## Ca$_{3}$HgSn$_{2}$As$_{2}$Se$_{2}$ (space group P-3m1, no. 164), (0001)-oriented surface
r2SCAN+rVV10 results
surface energy: 0.24 J/m2

## ScGeSe (space group P-3m1, no. 164)
HSE06+D3 results
energy of formation: -1.08 eV/atom

## SrBr$_{2}$ (space group Pa-3, no. 205)
HSE06 results
calculated band gap: 5.56 eV

## TlBi4In6AlS18 (space group Pm)
HSE06+D3 results
calculated least direct gap: 2.29 eV
density: 5.85 g/cm³
energy above competing phases: 27 meV/atom

## Zn3BeSe4 (space group P-43m), (331) surface
r2SCAN results
surface energy: 0.61 J/m2

## Mn2Fe7Si3 (space group P-3m1), (01-12) surface
r2SCAN results
surface energy: 2.39 J/m2

## YB2C2 (space group P4/mbm)
r2SCAN results
shear modulus: 131 GPa
Young's modulus: 318 GPa
expt.: shear modulus 87 GPa (polycrystal), Young's modulus 207 GPa (polycrystal)

## Ge$_{8}$Se$_{7}$S (space group Cc, no. 9)
optB86b-vdW results
density: 5.09 g/cm³
energy above competing phases: 29 meV/atom